Computed values

| Compound | Symmetry | System | measured | Method | Remark | Theoretical minimum vertical band gap [eV] |
|---|---|---|---|---|---|---|
| GaAlO3 | No. 8 | uniaxial strain ∥ [001]: -1.5% | GaAlO3 (alloy, R-3c): band gap = 6.45 eV (film, XPS energy-loss onset) | GLLB-SC | - | 5.895 |
| Bi2O3 | No. 167 | - | Bi2O3 (β, tetragonal, P-421c): band gap = 2.58 eV | r²SCAN+rVV10 | - | 2.856 |
| AlInO3 | No. 148 | - | - | GW (G₀W₀@PBE) | - | 4.582 |
| NaLaTi2O6 | Fm-3m | - | - | LAK | - | 2.449 |
| GeTiO4 | No. 216 | - | - | B3LYP | - | 6.269 |
| ordered Ge0.4Si0.6O2 | No. 5 | - | - | DFT (PBE) | doubtful: it relaxed to a cell whose proportions differ from the given one's by over 8% | 4.422 |
| Al3P2As | No. 156 | - | - | GW (G₀W₀@PBE) | - | 2.633 |
| TiO2 | No. 62 | - | TiO2 (anatase, I41/amd): smallest direct gap = 3.98 eV (experiment quoted from earlier work) | DFT (PBEsol) | - | 3.251 |
| RbCaScN2 | No. 115 | - | - | GW (G₀W₀@PBE) | - | 1.885 |
| In4GeO8 | No. 12 | - | - | hybrid DFT (HSE06) | - | 2.941 |
| InGa2Al3N6 | No. 156 | under biaxial strain of -0.8% in the (11-20) plane | - | DFT (PBEsol) | - | 1.077 |
| Ga2TeSe | R3m | -2.25% biaxial strain in the (0001) plane | GaTe0.5Se0.5 (alloy, monoclinic, C2/m): band gap = 1.8 eV (nanostructure, photoluminescence) | HSE06@PBE | - | 1.363 |
| MoSeTe | - | atomically thin sheet, in-plane uniaxial ε = +1.5%, ⊥ shortest lattice translation | - | DFT (PBE) | - | 1.228 |
| Cu2O | No. 224 | +2.4% (111) biaxial strain, out-of-plane dimension fixed | unstrained Cu2O (Pn-3m): band gap = 2.2 eV (direct) | DFT (PBE) | - | 0.361 |
| ordered Sn0.2Si0.8C | No. 160 | under biaxial strain of +2% in the (10-10) plane | - | DFT (PBE) | doubtful: the gap is so narrow that the bands may be crossed or inverted | 1.987 |
| Pb2TiSnO6 | P4/mmm | - | - | HSEsol | - | 2.965 |